DFT results

| formula | space group | system | measured | theory | remark | result |
|---|---|---|---|---|---|---|
| monoclinic Sr4CdHgAs4 | Cm, no. 8 | +1% biaxial strain in the (001) plane | - | vdW-DF2 | doubtful: the gap is so narrow that the bands may be crossed or inverted | calculated smallest direct gap 0.073 eV |
| Mn3Sn2Al | Cmmm | - | - | HSE06 | not the ground state; without LO-TO splitting | top optical phonon 222 cm-1 |
| orthorhombic PtPd2Ga | Fmmm, no. 69 | - | - | PBEsol | - | transverse speed of sound in a polycrystal 1.935 km/s; elastic Debye temperature 266.5 K |
| tetragonal Cs2SrF4 | I4/mmm, no. 139 | +1% biaxial strain in the (001) plane | - | PBEsol+D3(BJ) | - | volume 22.3 Å³/atom |
| rhombohedral ScTl2InCl6 | R3, no. 146 | +3% uniaxial strain along [1-100], other dimensions held | - | PBEsol | - | static permittivity 16.3 |
| monoclinic CuAlTe2 | Pm, no. 6 | at 1 GPa | CuAlTe2 (I-42d) at ambient pressure: band gap 2.06 eV | MS1 | - | calculated smallest direct gap 0.898 eV |
| orthorhombic K2Na2TiTe4 | C222, no. 21 | +2% biaxial strain in the (100) plane | - | HISS | - | calculated band gap 2.49 eV |
| Ti3Cu2Zn | P4/mmm | - | - | AM05 | - | net moment 0.24 μB/atom |
| monoclinic TiMoSi2 | C2/m, no. 12 | - | - | r2SCAN | - | mean distance from the Mo site to its 12 nearest neighbours 2.756 Å |
| triclinic As3P | P-1, no. 2 | - | - | HSE06+D3(BJ) | - | volume 20.3 Å³/atom |
| orthorhombic Sc2Ru2Al | Immm, no. 71 | - | - | MACE-MPA-0 (machine-learned potential) | - | shear modulus (Hill average) 34.10 GPa; Young's modulus (Hill average) 93.86 GPa; Poisson's ratio (Hill average) 0.376; longitudinal speed of sound in a polycrystal 5.342 km/s; transverse speed of sound in a polycrystal 2.380 km/s; elastic Debye temperature 307.4 K |
| tetragonal Cs2MgH4 | I4/mmm, no. 139 | -1.2% biaxial strain in the (100) plane | - | r2SCAN | - | lowest optical phonon at the zone centre (negative if imaginary) 62.33 cm⁻¹; mean electronic relative permittivity 3.412; long-wavelength refractive index (mean over directions) 1.847 |